DFT results

[PBE] orthorhombic In₃AlP₂Sb₂ (Amm2): mean atomic volume = 29.6 Å³ per atom
[r²SCAN] hexagonal Ga₆BSi₂ (P-62m): mean atomic volume = 15.9 Å³ per atom
[PBEsol] tetragonal InLaNb₂O₇ (I-4m2): mean atomic volume = 15.8 Å³ per atom
[r²SCAN] tetragonal germanium (I4/mmm): mean atomic volume = 24.2 Å³ per atom [observed: Ge (Fd-3m): volume = 22.63 Å³/atom (diffraction)]